DFT results

monostrontium ruthenate (SrRuO₃) in I4/mcm, under biaxial strain of -2.4% in the (001) plane
functional: vdW-DF-cx
density of states within about 0.2 eV of the Fermi energy: 0.637 states/eV per atom
spin polarization around the Fermi energy: -9.77 %
maximum atom-resolved spin moment: 0.929 μB
measured: unstrained SrRuO3 (Pnma): ordered moment = 1.4 μB (for Ru, neutron powder diffraction)

FePtPdNi in Pmmm, ε_biax = +1.5% in the (010) plane, all other strains zero
functional: DFT (PBEsol)
magnetic moment: 1.17 μB per atom

VSn₃S₆Se₂ in P2/m, ε_biax = +1.6% in the (001) plane, all other strains zero
functional: DFT-LDA
magnetic moment: 0.06 μB per atom

MnBiS2Cl in C2/m, +1% biaxial strain in the (001) plane
functional: SevenNet-0 (machine-learned potential)
mean atomic volume: 23.1 Å³/atom
measured: unstrained MnBiS2Cl (Pnma): volume = 22.68 Å³/atom (diffraction)

GeSi3 in Imm2, +1.5% biaxial strain in the (010) plane
functional: PBE0@PBE
calculated minimum vertical band gap: 1.629 eV

HfNbGeO6 in Imm2
functional: MACE-MPA-0 (machine-learned potential)
ΔHf: -2.49 eV/atom

GdLaSiP₉ in P2₁/m
functional: PBE+U
magnetic moment: 0.61 μB per atom

WVO₄ in Cmmm
functional: DFT (PBE)
magnetic moment: 0.36 μB per atom